Compound, Space group, Case, experiment, Functional, Remark, Result
Sc₂FePd, P4/mmm, -, -, rMS-RPBEl, -, computed bandgap energy 0.00 eV
BaMoF₆, R3̄, -, -, r²SCAN, "doubtful: the run may have ended in a false, metastable or unconverged electronic or spin state", computed bandgap energy 0.00 eV
Ba₂SrTiSn₂O₉, P3̄m1, -, -, rigid-ion Morse (force field), -, G_VRH 90.22 GPa; polycrystalline Young's modulus (Hill) 227.2 GPa; second-order elastic constant C11 286.6 GPa; second-order elastic constant C12 98.41 GPa; second-order elastic constant C13 88.06 GPa; second-order elastic constant C33 293.7 GPa
WMoPd₄, P4/mmm, -, -, r²SCAN, -, ΔEf -0.06 eV atom⁻¹
rocksalt SrSe, Fm3̄m, -, "optical gap = 3.73 eV (NaCl type, 300 K, absorption edge)", B3PW91, -, computed bandgap energy 3.79 eV
LaScNi₂Sn₂, P3̄m1, sheared by +0.75% between the [112̄0] and [0001] axes, -, HSE, -, lowest q = 0 optical phonon frequency ν_opt (minus sign if imaginary) 91.61 1/cm
CsMg₄As₃, P4/mmm, -, -, DFT-LDA, doubtful: it includes the strain energy of another functional's geometry, ΔEf -0.68 eV atom⁻¹
MgCdZnO₃, P6₃mc, -, -, GGA-PBEsol, -, reciprocal of the direction-averaged inverse hole effective mass 0.721 m_e; G_VRH 32.38 GPa; polycrystalline Young's modulus (Hill) 88.97 GPa; second-order elastic constant C11 156.5 GPa; second-order elastic constant C12 92.62 GPa
Ag₂ScBO₄, I4̄, -, -, r²SCAN, -, εs 10.4
AgCuAl4, R-3m, -, -, rMS-RPBEl, -, computed bandgap energy 0.00 eV
NaGaSi, P6₃/mmc, -, -, HSE, -, lattice parameter a 4.112 Å; c lattice constant 9.389 Å; crystal density 2.918 g cm⁻³; average nearest-neighbour interatomic distance 2.695 Å
Pt, I4/mmm, -, Pt (Fm-3m): volume = 15.08 Å³/atom (diffraction), GFN1-xTB (tight binding), -, average volume per atom 17.4 Å3/atom